Simulation summary

monoclinic ZnHg₂SeTe₂ in C2, monoclinic by DFT (r2SCAN) => atomic volume 29.4 Å3/atom
L21 TiFe₂Al, neutral aluminum-site vacancy (V(Al)), 32-atom cell by DFT (r2SCAN) => mean density of states in a window of roughly ±0.4 eV centred on E_F 0.576 states/eV per atom, spin polarisation in the vicinity of the Fermi level -44.44 %, net spin magnetic moment per cell 11.18 μB, highest spin moment of any atom 1.986 μB
alpha-WO₃ in P4/ncc, tetragonal, substitutional aluminum on the tungsten site (Al(W)), 1 in 8 by hybrid DFT (HSE06) (remark: doubtful) => theoretical max. energy gap near E_F 0.577 eV [observed: undoped WO3 (monoclinic, P21/c): band gap = 2.8 eV]
orthorhombic CuAsSe₂ in Pna2₁, orthorhombic by PET-OMAD-S (machine-learned potential) (remark: doubtful: it relaxed to a cell whose proportions differ from the given one's by over 8%) => atomic volume 21.9 Å3/atom
pavonite (AgBi₃S₅), substitutional antimony on the bismuth site (Sb(Bi)) (site 1 of 3), 1 in 18 by revTPSS (remark: doubtful: it includes the strain energy of another functional's geometry) => energy of substitution 0.40 eV
cubic Cs₂NaTiCl₆ in Fm3̄m, cubic by PBEsol+DMFT => maximum long-time d-shell magnetic moment in the paramagnetic phase 0.995 μB, highest instantaneous on-site magnetic moment of the d electrons 1.377 μB
perovskite CaSnO₃, (100) face, 5.7 Å film by HISS+SOC => theoretical band gap 4.39 eV [observed: bulk CaSnO3 (Pnma): band gap = 4.6 eV (powder, diffuse reflectance)]
tetragonal Ti₂NbCN₂ in I4/mmm, tetragonal, neutral carbon interstitial (Cᵢ), 30-atom cell by rev-vdW-DF2 => mean density of states in a window of roughly ±0.4 eV centred on E_F 0.357 states/eV per atom
MgAu2Ga in P63/mmc, In substituting for Ga, 1 in 8 by r²SCAN+D3(BJ)+SOC => mean density of states in a window of roughly ±0.4 eV centred on E_F 0.208 states/eV per atom
rhombohedral BaPdNiGa in R3m, rhombohedral, (112̄0) face, 6.4 Å film by vdW-DF-cx (remark: doubtful: it includes the strain energy of another functional's geometry) => E_surf 1.08 J m⁻²
tetragonal Fr₂SnI₄ in I4/mmm, tetragonal, (100) face, 9.2 Å film by r²SCAN+rVV10 => ionization energy 4.81 eV
ScPtAgIn, (110) slab, about 12 Å thick, with Hg for the outermost Ag by MS0 (remark: doubtful) => mean density of states in a window of roughly ±0.2 eV centred on E_F 0.447 states/eV per atom
tetragonal La₂Sc₄Ge₃O₂ in I4/mmm, tetragonal, (101) face, 4.2 Å film by DFT-LDA => mean density of states in a window of roughly ±0.2 eV centred on E_F 0.911 states/eV per atom
triclinic NbSn₂PtTe₂Se₆ in P1̄, triclinic by SCAN (remark: doubtful: it includes the strain energy of another functional's geometry) => mixing energy relative to NbSn₂PtTe₈ and NbSn₂PtSe₈ in the P2/m structure 3.858 meV/atom
hexagonal Sc₁₀Ga₃As₃ in P6̄2m, hexagonal by optB88-vdW (remark: doubtful: the average over energy may be far from the value at the Fermi level itself, and can even change the other way) => mean density of states in a window of roughly ±0.4 eV centred on E_F 0.771 states/eV per atom
orthorhombic Ga₃PAsSb in Pmn2₁, orthorhombic, neutral arsenic antisite on the phosphorus site (As(P)), 24-atom cell by DFT (r2SCAN) => average outward displacement of the defect's nearest neighbors 0.063 angstrom, largest atomic shift in the host crystal 0.075 angstrom
monoclinic Pb₃CdSeTe₃ in Cm, monoclinic by HISS => theoretical band gap 1.12 eV
orthorhombic Pt₂PdB in Cmcm, orthorhombic, (100) face, 6.7 Å film by hybrid DFT (HSE06) => theoretical band gap 0.00 eV
triclinic ZrBr₂I₂ in P1̄, triclinic, substitutional titanium on the zirconium site (Ti(Zr)), 1 in 6 by DFT-LDA => theoretical max. energy gap near E_F 1.214 eV, theoretical energy gap between occupied and unoccupied states 1.214 eV
orthorhombic SrPtCuAl₅ in Imm2, orthorhombic, (010) face, 10.9 Å film by DFT (PBEsol) => E_surf 1.35 J m⁻²
tetragonal K₂CdGeO₄ in I4̄, tetragonal by DFT (PBEsol) => ΔE_f -1.63 eV/atom
SrMgPtGa2 in Imm2 by MACE-MPA-0 (machine-learned potential) => bulk modulus K 51 GPa
rhombohedral MgSnF₆ in R3̄, rhombohedral, (112̄0) face, 13.3 Å film by DFT (r2SCAN) => E_surf 0.85 J m⁻²
hexagonal CrRhAs in P6̄2m, hexagonal, (101̄0) face, 5.5 Å film by DFT (r2SCAN) (remark: not the ground state) => E_surf 1.50 J m⁻²